Simulation summary

Task: estimate the r2SCAN+rVV10 result for Ag2InAsSe4 [P1].
Answer: volume per atom 22.7 Å³ per atom

Q: What does r2SCAN+rVV10 give for RbCaRuCl6 [P312]?
A: The volume per atom is 30.1 Å³ per atom.

Q: What does r2SCAN+U give for NiMnTi2O6 [R3]?
A: The volume per atom is 10.5 Å³ per atom.

Task: estimate the DFT-r2SCAN result for Y3(SeO3)4F [P63].
Answer: volume per atom 15.8 Å³ per atom

Task: estimate the DFT-r2SCAN result for Ca2RuRh3Si4 [P-4m2].
Answer: volume per atom 16.7 Å³ per atom

Q: What does r2SCAN+U give for Cs3ThU2O9 [P3m1]?
A: The volume per atom is 17.5 Å³ per atom.

Task: estimate the DFT-r2SCAN result for Sr10Al2ClF25 [Fd-3m].
Answer: volume per atom 14.5 Å³ per atom
When it is measured, the volume is 14.57 Å³/atom (diffraction).

Task: estimate the DFT-r2SCAN result for Ti4Rh2In5 [P2/m].
Answer: volume per atom 18.7 Å³ per atom

Task: estimate the r2SCAN+rVV10 result for CeTe4Br6 [C2/m].
Answer: volume per atom 36.9 Å³ per atom

Task: estimate the DFT-r2SCAN result for NiPdCuGa [F-43m].
Answer: volume per atom 12.6 Å³ per atom

Q: What does DFT-r2SCAN give for Nd2US5 [Pnma]?
A: The volume per atom is 22.9 Å³ per atom.

Task: estimate the r2SCAN+rVV10 result for K3La2PaSe6 [C2/m].
Answer: volume per atom 31.0 Å³ per atom